optB88-vdW run on Ti2Pt2GeSi [R3m, #160], -0.8% (0001) biaxial strain finished: calculated Eg (direct) = 1.198 eV
DFT-PBEsol run on Sn2SeS [Pmc2_1, #26] finished: volume per atom = 24.5 Å3/atom
DFT-PBEsol run on IrRh2Co9 [P-62m, #189], +2.25% (0001) biaxial strain finished: magnetization M = 1.40 μB/atom
PET-OMat-S (machine-learned potential) run on Li4Co3NiO8 [R-3m] finished: volume per atom = 8.3 Å3/atom
MACE-MPA-0 (machine-learned potential) run on HfMo [P-6m2, #187] (remark: doubtful: it relaxed to a cell whose proportions differ from the given one's by over 8%) finished: formation energy = 0.29 eV per atom
DFT-PBE run on Sr2AsNbO6 [P4/mmm, #123] finished: density = 5.356 g/cc, mean nearest-neighbour (NN) spacing = 2.159 Å, lattice parameter along the a axis = 4.069 Å, cell length c = 8.220 Å, As-site bond length averaged over the 6 nearest neighbours = 2.074 Å
r²SCAN+rVV10 run on MnFeCoNi [Pmm2, #25], +0.8% (001) biaxial strain finished: mean density of states in a window of roughly ±0.2 eV centred on EF = 0.746 states/eV per atom, avg. Fermi velocity vF = 3.319 10⁵ m/s, DOS spin polarization near EF = -52.42 %, maximum local spin moment = 3.271 μ_B
PET-MAD-S 1.6 (machine-learned potential) run on niobium digermanide (NbGe2) [I4/mmm, #139] finished: volume per atom = 16.2 Å3/atom
DFT-PBE run on rock salt scandium nitride, -1% (001) biaxial strain (remark: without LO-TO splitting) finished: ω_max(Γ) = 314 1/cm; vs experiment: ScN (Fm-3m): highest zone-centre phonon = 340.7 cm⁻¹ (film, spectroscopic ellipsometry)
GFN1-xTB (tight binding) run on InAl4P5 [R3m, #160], uniaxial [0001] strain of +0.5% finished: strain energy Es = 0.200 meV per atom, uniaxial tensile stress (negative in compression) = 0.567 GPa
PBE+U run on EuCo2Al9 [P6/mmm, #191] finished: lattice parameter along the a axis = 7.884 Å, cell length c = 3.899 Å; vs experiment: a = 7.865, c = 3.898 Å (293 K, diffraction)
DFT-PBEsol run on Au2ZnSiS4 [I-42m, #121], at p = 4 GPa finished: me* = 0.10 m₀
DFT-PBE run on NiAgCu2 [R-3m] finished: mean density of states in a window of roughly ±0.2 eV centred on EF = 0.540 states/eV per atom, avg. Fermi velocity vF = 5.420 10⁵ m/s, DOS spin polarization near EF = -11.58 %, maximum local spin moment = 0.149 μ_B
PBE+D3 run on BiSb3Se3Te3 [R3m, #160], uniaxial [100] strain of +0.8% finished: volume per atom = 30.8 Å3/atom
SevenNet-l3i5 (machine-learned potential) run on Cs4GaNbBr12 [R-3m, #166] finished: frequency of the lowest Γ-point optical mode (negative values denote imaginary frequencies) = 14.21 1/cm
DFT-PBEsol run on gallium nitride (GaN), uniaxial [11-20] strain of +1.5% finished: lattice parameter along the a axis = 3.183 Å, cell length c = 5.172 Å, density = 6.068 g/cc, mean nearest-neighbour (NN) spacing = 1.948 Å, min. N–1NN distance = 1.948 Å, largest N–ligand distance in the first coordination shell = 1.955 Å; vs experiment: unstrained GaN (hexagonal, P63mc): a = 3.189, c = 5.186 Å, density = 6.1 g/cm³ (293 K)
rev-vdW-DF2 run on WMoTe4 [P-3m1], +2% uniaxial strain along [0001] finished: volume per atom = 25.9 Å3/atom
DFT-PBE run on Bh CoPt [P-6m2] finished: magnetization M = 1.10 μB/atom; vs experiment: CoPt (CuAu type, P4/mmm): saturation moment per atom = 1 μB (0 K, ordered state)
DFT-PBEsol run on RuNi3SiGe3 [Pm, #6] finished: formation energy = -0.42 eV per atom
r²SCAN+rVV10 run on lead tin fluoride (PbSnF4) [C222_1, #20], starting from the C2221 structure, form 1 finished: lattice parameter along the a axis = 7.029 Å, lattice parameter b = 7.121 Å, cell length c = 8.122 Å, density = 6.566 g/cc, mean nearest-neighbour (NN) spacing = 2.198 Å, minimum Pb–neighbor distance d_min = 2.311 Å; vs experiment: PbSnF4 (tetragonal, P4/nmm): density = 6.57 g/cm³ (X-ray density)
DFT-HSE06 run on Sc3InN4 [Cmmm, #65], -2.4% (001) biaxial strain finished: calculated Eg (direct) = 1.694 eV
DFT-HSE06 run on cubic BaTiO3 [Pm-3m], on the lattice of PbTiO3 finished: calculated Eg (direct) = 3.233 eV; vs experiment: unstrained BaTiO3 (Pm-3m): band gap = 3.41 eV (thermal gap from high-temperature equilibrium conductivity (above 600 C), conductivity minimum vs PO2)
DFT-PBEsol run on InAlPSb [P3m1, #156], +1.5% (11-20) biaxial strain finished: lattice strain Δd/d0 of the (11-20) planes = -1.001 %
DFT-PBE run on ScCu2InO4 [P-3m1] finished: density = 5.326 g/cc, mean nearest-neighbour (NN) spacing = 1.927 Å, lattice parameter along the a axis = 3.302 Å, cell length c = 11.59 Å, In-site bond length averaged over the 6 nearest neighbours = 2.200 Å
PBE+D3(BJ) run on 1T-tantalum disulfide [P-3m1, #164], uniaxial [1-100] strain of +1% finished: lattice parameter along the a axis = 3.351 Å, cell length c = 5.773 Å, density = 7.289 g/cc, mean nearest-neighbour (NN) spacing = 2.467 Å, min. Ta–1NN distance = 2.467 Å, largest Ta–ligand distance in the first coordination shell = 2.471 Å; vs experiment: unstrained TaS2 (1s, P-3m1): density = 7.1 g/cm³ (pycnometry); unstrained TaS2 (α, CdI2 type, P-3m1): a = 3.35, c = 5.86 Å
DFT-r2SCAN run on aluminum tantalate (AlTaO4) [Cmc2_1, #36] finished: formation energy = -2.99 eV per atom
DFT-PBEsol run on Ga5P2As3 [Cm, #8] finished: min. P–1NN distance = 2.357 Å, largest P–ligand distance in the first coordination shell = 2.378 Å
DFT-PBE run on CrTi2HfN4 [Pmmm, #47] (remark: doubtful: it includes the strain energy of another functional's geometry) finished: formation energy = -1.44 eV per atom
rev-vdW-DF2 run on SnSSe [P-3m1, #164], lattice fixed to that of MoSSe finished: DOS(EF) = 0.525 states/eV per atom, c11 = 94.87 GPa, c12 = 38.76 GPa, c13 = 70.94 GPa, c33 = 82.44 GPa, c44 = -18.06 GPa
DFT-PBEsol run on CdZnSn2O6 [R3, #146], -0.5% (0001) biaxial strain finished: calculated Eg = 1.24 eV
DFT-HSE06 run on hawleyite (cadmium sulfide), uniaxial [111] strain of +1% finished: calculated Eg = 1.72 eV; vs experiment: unstrained CdS (sphalerite, F-43m): band gap = 2.42 eV (298 K)
PBE+D3(BJ) run on antimony (Sb) [R-3m, #166] finished: density = 7.109 g/cc, mean nearest-neighbour (NN) spacing = 3.052 Å, lattice parameter along the a axis = 4.303 Å, cell length c = 5.321 Å, minimum Sb–neighbor distance d_min = 3.052 Å; vs experiment: Sb (hexagonal, R-3m): density = 6.69 g/cm³ (293 K)